Volume, by material and method

SrY2O4 (Pnma): experiment: 14.58 Å³/atom (diffraction) | calculated: SevenNet-l3i5 (machine-learned potential) 15.05 Å³/atom; GGA-PBEsol 14.31 Å³/atom; HSEsol 14.18 Å³/atom
C4H5ClN2O4 (P21/c): experiment: 10.63 Å³/atom (294 K, diffraction) | calculated: r2SCAN+rVV10 9.81 Å³/atom; r2SCAN+D3(BJ) 9.938 Å³/atom; HSE06+D3 10.18 Å³/atom
dehydroxylated pyrophyllite (Al2Si4O11) (P-1): experiment: 13.02 Å³/atom (diffraction); 13.06 Å³/atom (diffraction) | calculated: MACE-MPA-0+D3(BJ) (machine-learned potential) 13.16 Å³/atom; SCAN+rVV10 12.69 Å³/atom; r2SCAN+D4 12.81 Å³/atom
K2Ag4S3 (C2/m): experiment: 22.82 Å³/atom (diffraction) | calculated: HSE06 23.37 Å³/atom; GGA-PBEsol 22.04 Å³/atom; r²SCAN 22.89 Å³/atom
C6H4PbS2 (P21/c): experiment: 13.05 Å³/atom (293 K, diffraction) | calculated: r2SCAN+rVV10 12.84 Å³/atom
HoAuSn (F-43m): experiment: 24.22 Å³/atom (diffraction) | calculated: MACE-MPA-0 (machine-learned potential) 25.17 Å³/atom; r²SCAN 24.58 Å³/atom; GGA-PBEsol 24.72 Å³/atom
blödite-type Na2Zn(SO4)2·4H2O: experiment: 9.85 Å³/atom (170 K, diffraction) | calculated: r²SCAN 9.78 Å³/atom
C7H12N2O3 (P-1): experiment: 8.86 Å³/atom (173 K, diffraction) | calculated: r2SCAN+rVV10 8.27 Å³/atom
ErZn5 (P6/mmm): experiment: 17.54 Å³/atom (diffraction) | calculated: r²SCAN 16.54 Å³/atom; GGA-PBEsol 16.38 Å³/atom; SevenNet-l3i5 (machine-learned potential) 17.04 Å³/atom
C6H6CdN10O2S (P-1): experiment: 12.39 Å³/atom (293 K, diffraction) | calculated: r2SCAN+rVV10 11.9 Å³/atom
C5H6O2 (P21/c): experiment: 9.14 Å³/atom (163 K, diffraction) | calculated: BEEF-vdW 9.761 Å³/atom; PET-OMAD-S+D3(BJ) (machine-learned potential) 8.458 Å³/atom
alluaudite-type AgCo3(HPO4)2(PO4): experiment: 10.46 Å³/atom (293 K, diffraction) | calculated: r2SCAN+U 10.32 Å³/atom
La4Pb3 (I-43d): experiment: 33.81 Å³/atom (diffraction) | calculated: r²SCAN 34.96 Å³/atom; GGA-PBEsol 33.24 Å³/atom; GGA-PBE 35.07 Å³/atom
C4H5N2O3P (P21/c): experiment: 10.90 Å³/atom (293 K, diffraction) | calculated: PET-MAD-S 1.6+D3(BJ) (machine-learned potential) 10.33 Å³/atom; rVV10 10.47 Å³/atom; r2SCAN+rVV10 10.23 Å³/atom
C6H13N3O11P2Zn2 (P-1): experiment: 9.92 Å³/atom (293 K, diffraction) | calculated: r2SCAN+rVV10 9.53 Å³/atom
C14H10Cl4FeO2S7 (P-1): experiment: 14.71 Å³/atom (296 K, diffraction) | calculated: r2SCAN+D3(BJ) 14.18 Å³/atom; r2SCAN+rVV10 14 Å³/atom; vdW-DF-cx 14.16 Å³/atom